Calculated properties

We ran PET-OMat-S (machine-learned potential) on rhombohedral Pb7S2Se2Te3 (space group R-3m) (remark: without LO-TO splitting) and found that its highest zone-center phonon frequency is 199 cm-1.

We ran r²SCAN on tetragonal Cd2GeSe4 (space group I-4) (remark: without LO-TO splitting) and found that its highest zone-center phonon frequency is 280 cm-1.

We ran PET-OMAD-S (machine-learned potential) on orthorhombic TaW2Mo (space group Immm) (16 GPa) (remark: without LO-TO splitting) and found that its highest zone-center phonon frequency is 275 cm-1.

We ran r²SCAN on tetragonal NaCuC2 (space group P4/mmm) (ε = +1% along [100], all other strain components zero) (remark: without LO-TO splitting) and found that its highest zone-center phonon frequency is 2000 cm-1.

When Cs2AgF3 (space group Immm) is calculated with PBEsol (remark: without LO-TO splitting), the highest zone-center phonon frequency is 233 cm-1.

We ran PET-MAD-S 1.6 (machine-learned potential) on monoclinic K2ThAu2Te4 (space group C2/m) (remark: without LO-TO splitting) and found that its highest zone-center phonon frequency is 156 cm-1.

When LiNbO3-type ZnSnO3 (space group R3c) is calculated with r²SCAN (remark: without LO-TO splitting), the highest zone-center phonon frequency is 701 cm-1.

When HgInPTe (space group R3m) (+1.5% biaxial strain in the (10-10) plane) is calculated with PET-MAD-S 1.6 (machine-learned potential) (remark: without LO-TO splitting), the highest zone-center phonon frequency is 290 cm-1.

We ran HSE06 on trigonal niobium subcarbide (space group P-3m1) (biaxial ε_∥ = +2.4%, (10-10) plane) (remark: without LO-TO splitting) and found that its highest zone-center phonon frequency is 654 cm-1.

We ran PBEsol on hexagonal LaCuSi (space group P63/mmc) (under uniaxial strain of -4.5% in the [11-20] direction) (remark: without LO-TO splitting) and found that its highest zone-center phonon frequency is 316 cm-1.

In the lab, LaTaO4 (P21/c) shows a highest zone-centre phonon of 832 cm⁻¹ (polycrystal, 97.5% dense, infrared reflectivity fit). When tetragonal lanthanum tantalate (space group I41/amd) is calculated with PBEsol (remark: without LO-TO splitting), the highest zone-center phonon frequency is 888 cm-1.

We ran PBEsol on HfWGaC (space group P-3m1) (remark: without LO-TO splitting) and found that its highest zone-center phonon frequency is 633 cm-1.

When monoclinic Y4Te3S4 (space group C2/m) (+3.6% [100]/[010] shear strain) is calculated with r²SCAN (remark: without LO-TO splitting), the highest zone-center phonon frequency is 320 cm-1.

We ran r2SCAN+rVV10 on monoclinic CoPb2I6 (space group C2/m) (remark: without LO-TO splitting) and found that its highest zone-center phonon frequency is 150 cm-1.

When AlSiTe3 (space group C2/m) (+1% biaxial strain in the (001) plane) is calculated with rVV10 (remark: without LO-TO splitting), the highest zone-center phonon frequency is 466 cm-1.

When orthorhombic ScZnGaIn (space group Pmmm) is calculated with MACE-MPA-0 (machine-learned potential) (remark: without LO-TO splitting), the highest zone-center phonon frequency is 220 cm-1.

We ran PBEsol on monoclinic Au2CdSiSe2Te2 (space group C2) (remark: without LO-TO splitting) and found that its highest zone-center phonon frequency is 385 cm-1.

When tetragonal Ga4PAs2Sb (space group I-4) is calculated with PBEsol (remark: without LO-TO splitting), the highest zone-center phonon frequency is 334 cm-1.

We ran PBEsol+D3 on hexagonal tribromoborane (space group P63/m) (2 GPa) (remark: without LO-TO splitting) and found that its highest zone-center phonon frequency is 796 cm-1.

We ran PET-OMAD-S (machine-learned potential) on monoclinic GeSi7 (space group Cm) (ε_biax = -2.4% in the (001) plane, all other strains zero) (remark: without LO-TO splitting) and found that its highest zone-center phonon frequency is 526 cm-1.

We ran HSE06 on orthorhombic RbCa2TaO5 (space group Immm) (remark: without LO-TO splitting) and found that its highest zone-center phonon frequency is 747 cm-1.

We ran r2SCAN+D3(BJ)-ATM on tetragonal B2PAs (space group P-4m2) (16 GPa) (remark: without LO-TO splitting) and found that its highest zone-center phonon frequency is 844 cm-1.

When tetragonal BaLu2As2 (space group I4/mmm) is calculated with PBEsol (remark: without LO-TO splitting), the highest zone-center phonon frequency is 180 cm-1.

We ran r²SCAN on hexagonal LuVN2 (space group P63/mmc) (keeping the LuNbN2 lattice) (remark: without LO-TO splitting) and found that its highest zone-center phonon frequency is 627 cm-1.

We ran PBEsol on triclinic PbAg2SiS3Se (space group P1) (remark: without LO-TO splitting) and found that its highest zone-center phonon frequency is 497 cm-1.

We ran LDA on monoclinic cesium nitrite (space group Cm) (remark: without LO-TO splitting) and found that its highest zone-center phonon frequency is 1322 cm-1.

We ran optB88-vdW on rhombohedral CuZn5 (space group R32) (remark: without LO-TO splitting) and found that its highest zone-center phonon frequency is 298 cm-1.

We ran MACE-MPA-0+D3(BJ) (machine-learned potential) on rhombohedral In4Se3S (space group R3m) (under uniaxial strain of +1% in the [11-20] direction) (remark: without LO-TO splitting) and found that its highest zone-center phonon frequency is 264 cm-1.

When Bi3O4Cl (space group P4/mmm) is calculated with LDA (remark: without LO-TO splitting), the highest zone-center phonon frequency is 509 cm-1.

We ran LDA on trigonal barium digermanide (space group P-3m1) (remark: without LO-TO splitting) and found that its highest zone-center phonon frequency is 216 cm-1.

When rhombohedral Na2SrSnCl6 (space group R3) is calculated with B3LYP+SOC (remark: without LO-TO splitting), the highest zone-center phonon frequency is 214 cm-1.

When D0a TiCu3 (under uniaxial strain of -0.5% in the [100] direction) is calculated with PBEsol (remark: without LO-TO splitting), the highest zone-center phonon frequency is 278 cm-1.